DFT results

revPBE run on ordered LiCl0.75Br0.25 in Cmmm, ε_[100] = -2%, uniaxial finished: volume per atom = 19 A^3/atom
PBEsol run on PdCu7In4 in P-3m1, +1% uniaxial strain along [11-20], other dimensions held finished: density of electronic states g(E) within roughly 0.4 eV on either side of the Fermi level = 0.234 states/eV per atom, strain energy per atom = 0.569 meV/atom, uniaxial stress (tension positive) = 1.582 GPa
PBE run on orthorhombic PtSi in Pnma, biaxially strained by +1.2% in the (001) plane finished: unit-cell parameter a = 5.731 angstrom, unit cell dimension b = 3.678 angstrom, c = 5.930 angstrom, D_calc = 11.86 g cm⁻³, avg. NN distance rNN = 2.446 angstrom, shortest Si–X distance (X in the first shell) = 2.446 angstrom [expt.: PtSi (Pnma): a = 5.61, b = 3.6, c = 5.95 Å (powder, X-ray diffraction, on the paper's own axes); unstrained PtSi (MnP type, Pnma): density = 12.4 g/cm³]
MACE-MPA-0 (machine-learned potential) run on HfSiC2 in P63mc (remark: doubtful: it relaxed to a cell whose proportions differ from the given one's by over 8%) finished: C44 = 45.53 GPa
PBE+D3(BJ) run on InTe in P6_3/mmc, fixed InSe cell finished: K0 = 59 GPa [expt.: InTe (I4/mcm): bulk modulus = 28.7 GPa (high-pressure diffraction)]
PBEsol run on GeSiCSn in Pmm2, pressurized to 4.5 GPa finished: longest C–X distance (X = first-shell neighbor) = 1.883 angstrom, relative volume variation = -4.199 %
SevenNet-0 (machine-learned potential) run on CuAlO2 in P3m1 finished: K0 = 118 GPa [expt.: CuAlO2 (R-3m): bulk modulus = 200 GPa (high-pressure X-ray diffraction)]
PBEsol run on CdPbSe2 in P3m1 finished: direction-averaged hole mass mh (harmonic mean) = 0.602 m₀
HSE06@PBE run on InAlGa2Y2N6 in P1, ε_[001] = +1.5%, uniaxial finished: theoretical Eg = 3.5 eV
PBEsol run on Ca2AsCl in P3m1, biaxially strained by +3% in the (0001) plane finished: min. optical phonon freq. at Γ (imag. as negative) = 86.56 1/cm, average high-frequency dielectric constant = 5.093
PBEsol run on Au3PdCu4Sn4 in Amm2, -0.75% uniaxial strain along [100] finished: density of electronic states g(E) within roughly 0.4 eV on either side of the Fermi level = 0.299 states/eV per atom, uniaxial stress (tension positive) = -1.058 GPa
PBE+D3(BJ) run on NbPBr in P-6m2, biaxially strained by -1% in the (0001) plane finished: volume per atom = 19 A^3/atom
PBE run on trirutile Ta2ZnO6, ε_[110] = -1.6%, uniaxial finished: mean lateral strain ε_lat = 0.291 %
MACE-MPA-0 (machine-learned potential) run on tetragonal WSi2 in I4/mmm, -2% uniaxial strain along [100] finished: min. optical phonon freq. at Γ (imag. as negative) = 247.5 1/cm
PET-OMat-S (machine-learned potential) run on ScBaSiH in P-6m2 finished: enthalpy of formation = -0.4 eV per atom
PET-OMat-S (machine-learned potential) run on MnCo in Pm-3m finished: polycrystalline longitudinal sound velocity = 6.008 km s⁻¹, vt (polycrystal) = 3.435 km s⁻¹, Debye temperature (elastic) = 502.2 K